* TaTi2Mo13 (P4/mmm, no. 123): PBEsol (remark: without LO-TO splitting) top zone-centre optical mode 299 cm⁻¹
* TiZr2Rh4Zn (R-3m, no. 166): PET-MAD-S 1.6 (machine-learned potential) (remark: without LO-TO splitting) top zone-centre optical mode 273 cm⁻¹
* Ti5Mg3 (Cmmm, no. 65): PBEsol (remark: without LO-TO splitting) top zone-centre optical mode 333 cm⁻¹
* carbon bisulfide (CS2) (Cmce, no. 64), P = 1 GPa: rVV10 (remark: without LO-TO splitting) top zone-centre optical mode 1513 cm⁻¹ [lab value: CS2 (Cmce) at ambient pressure: highest zone-centre phonon 1530 cm⁻¹ (ATR infrared)]
* KCuS (Cmcm, no. 63): PET-MAD-S 1.6 (machine-learned potential) (remark: without LO-TO splitting) top zone-centre optical mode 258 cm⁻¹
* MgYAu2 (P4/mmm): PBEsol (remark: without LO-TO splitting) top zone-centre optical mode 238 cm⁻¹
* FeGa2 (P4/mmm): PBEsol (remark: not the ground state; doubtful; without LO-TO splitting) top zone-centre optical mode 318 cm⁻¹
* CdIr2Ga2 (P4/mbm, no. 127): PET-MAD-S 1.6 (machine-learned potential) (remark: without LO-TO splitting) top zone-centre optical mode 266 cm⁻¹
* MgCu3S3Te (P3m1, no. 156): PET-OMat-S (machine-learned potential) (remark: without LO-TO splitting) top zone-centre optical mode 393 cm⁻¹
* NaHgSe (C2/m, no. 12): MACE-MPA-0 (machine-learned potential) (remark: doubtful: it relaxed to a cell whose proportions differ from the given one's by over 8%; without LO-TO splitting) top zone-centre optical mode 229 cm⁻¹
* AgPd2Zn (P4/mmm), started as P4/mmm: optB88-vdW (remark: without LO-TO splitting) top zone-centre optical mode 215 cm⁻¹
* AgAuPbO2 (C2/c): LDA (remark: doubtful: it relaxed to a cell whose proportions differ from the given one's by over 8%; without LO-TO splitting) top zone-centre optical mode 539 cm⁻¹